formula & symmetry & system & method & remark & result & expt. \\
\hline
tetragonal MgScTa intermetallic & I4mm, tetragonal & - & MACE-MPA-0 (machine-learned potential) & - & C44 46.80 GPa; Poisson's ratio (Voigt–Reuss–Hill average) 0.351; vL (polycrystal) 3.768 km s⁻¹; shear sound speed (polycrystalline) 1.805 km s⁻¹; elastic-constant Debye temperature TD 219.5 K & - \\
rhombohedral CrGaInScO6 & R3, rhombohedral & - & DFT (r2SCAN) & - & heat of formation -2.5 eV/atom & - \\
monoclinic aluminum gold oxide AlAu3O6 & C2/m, monoclinic & -1% uniaxial strain parallel to [010] & DD-r2SCANH & - & calculated min. direct gap 2.695 eV & - \\
tetragonal SnRaLiNaSe4 & I-4, tetragonal & -1.6% biaxial strain parallel to (001) & PET-MAD-S 1.6 (machine-learned potential) & - & energy relative to the unstrained structure 2.772 meV atom⁻¹; average in-plane normal stress (+ tensile, − compressive) -0.920 GPa & - \\
rhombohedral Sc4AgNi2Mg intermetallic & R-3m, rhombohedral & - & DFT-PBEsol & - & heat of formation -0.3 eV/atom & - \\
Y2SiCrO8 & I-4 & - & hybrid DFT (HSE06) & - & heat of formation -2.8 eV/atom & - \\
orthorhombic sodium cobalt sulfide Na2CoS2 & Ibam, orthorhombic & - & DFT-PBEsol & - & lattice parameter a 6.193 Å; cell length b 11.36 Å; unit-cell parameter c 5.475 Å; ρ_calc 2.916 g/cc; average nearest-neighbour interatomic distance 2.469 Å & - \\
orthorhombic titanium cobalt silicide TiCo6Si5 & Cmmm, orthorhombic & - & HSEsol & - & near-Fermi-level density of states (DOS, window half-width ≈ 0.4 eV) 0.151 states/eV per atom; spin polarization around the Fermi energy 98.45 %; maximum local spin moment 1.215 μ_B & - \\
rock-salt MgS & Fm-3m & - & WC & - & atomic volume 17 A^3/atom & volume 17.61 Å³/atom (diffraction) \\
monoclinic SnCdSTe & P21/m, monoclinic & - & PET-OMAD-S (machine-learned potential) & - & atomic volume 25 A^3/atom & - \\
tetragonal barium cadmium bismuth fluoride BaCdBiF & P4/nmm, tetragonal & - & vdW-DF-C09 & - & Hill-averaged shear modulus GH 16.50 GPa; E_VRH 43.94 GPa; C11 90.94 GPa; C12 25.64 GPa; C13 34.10 GPa & - \\
IrCu & Pm-3m & - & revTPSS & doubtful: it includes the strain energy of another functional's geometry & heat of formation 0.3 eV/atom & - \\
Sn4CdTe5 & P-6m2 & - & PET-MAD-S 1.6 (machine-learned potential) & - & atomic volume 39 A^3/atom & - \\
orthorhombic TiOF2 & Cmmm, orthorhombic & lattice fixed to that of NbOF2 & hybrid DFT (HSE06) & - & calculated Eg 3.2 eV & unstrained TiOF2 (cubic, Pm-3m): band gap 2.97 eV (powder, UV-Vis diffuse reflectance) \\
monoclinic Ru2As3P & Pm, monoclinic & +2.4% biaxial strain parallel to (001) & DFT (r2SCAN) & - & energy relative to the unstrained structure 21.65 meV atom⁻¹; average in-plane normal stress (+ tensile, − compressive) 8.615 GPa & - \\
monoclinic zirconium vanadium boride Zr2V2B3 & C2/m, monoclinic & - & PET-OMAD-S (machine-learned potential) & - & incompressibility 140 GPa & - \\
monoclinic BiLuSi2O7 & C2, monoclinic & - & vdW-DF-cx & - & atomic volume 13 A^3/atom & - \\
tetragonal CdZnSi2As4 & I-4, tetragonal & - & PBEsol+D3 & - & harmonic average of the effective mass of holes over crystal directions 0.176 mₑ; Hill-averaged shear modulus GH 36.56 GPa; E_VRH 95.24 GPa; C11 117.6 GPa; C12 64.88 GPa & - \\
tetragonal AuLi4 intermetallic & I4/m, tetragonal & - & SevenNet-l3i5 (machine-learned potential) & - & C44 17.50 GPa; Poisson's ratio (Voigt–Reuss–Hill average) 0.347; vL (polycrystal) 2.885 km s⁻¹; shear sound speed (polycrystalline) 1.397 km s⁻¹; elastic-constant Debye temperature TD 183.8 K & - \\
rhombohedral calcium zirconium oxide CaZrO3 & R-3c, rhombohedral & - & rSCAN & - & calculated min. direct gap 4.515 eV & - \\
rhombohedral C4F6 & R-3m, rhombohedral & pressure: 4.5 GPa & r2SCAN+D3(BJ) & doubtful & harmonic average of the effective mass of holes over crystal directions 5.199 mₑ & - \\
orthorhombic C3Si & Pmma, orthorhombic & +3% biaxial strain parallel to (001) & GFN1-xTB (tight binding) & - & atomic volume 9 A^3/atom & - \\
tetragonal ZrAu8 intermetallic & I4/mmm, tetragonal & - & DFT-PBEsol & - & near-Fermi-level density of states (DOS, window half-width ≈ 0.2 eV) 0.532 states/eV per atom & - \\
orthorhombic lanthanum rhodium palladium silicide La2Rh2PdSi3 & Amm2, orthorhombic & - & EV93 & - & near-Fermi-level density of states (DOS, window half-width ≈ 0.2 eV) 0.467 states/eV per atom & - \\
cubic V6NiGa intermetallic & Pm-3, cubic & lattice fixed to that of Mo6NiGa & PBEsol+DMFT & - & highest long-lived on-site d-electron moment in the paramagnetic (PM) phase 0.583 μ_B; largest instantaneous d-shell magnetic moment 2.025 μ_B; quasiparticle mass enhancement factor m*/mb 1.613 & - \\
Ni8Ge & I4/mmm & - & DFT (r2SCAN) & - & net magnetic moment μ 0.4 μ_B/atom & - \\
rhombohedral tin sulfide SnS2 & R-3m, rhombohedral & pressure: 2 GPa & rev-vdW-DF2 & - & electron effective mass m* 0.37 mₑ & - \\
altaite (PbTe) & - & [110], [001] shear strain component = +2.4% & hybrid DFT (HSE06) & - & average nearest-neighbour interatomic distance 3.259 Å; shortest Pb nearest-neighbour distance 3.259 Å; maximum first-shell Pb–neighbour separation r_max 3.259 Å & - \\
Rh2BiAsS2 & P21 & - & PET-OMat-S (machine-learned potential) & - & lowest zone-center optical phonon frequency (negative if imaginary) 87.83 1/cm & - \\
monoclinic magnesium copper aluminum telluride MgCuAlTe3 & Cm, monoclinic & - & rSCAN & - & calculated min. direct gap 1.243 eV & - \\
monoclinic NbSTe & Cm, monoclinic & pressure: 6 GPa & hybrid DFT (HSE06) & doubtful: the average over energy may be far from the value at the Fermi level itself, and can even change the other way & near-Fermi-level density of states (DOS, window half-width ≈ 0.4 eV) 0.450 states/eV per atom & - \\
rhombohedral AgSr2O2Cl & R-3m, rhombohedral & - & DFT-PBEsol & - & heat of formation -2.1 eV/atom & - \\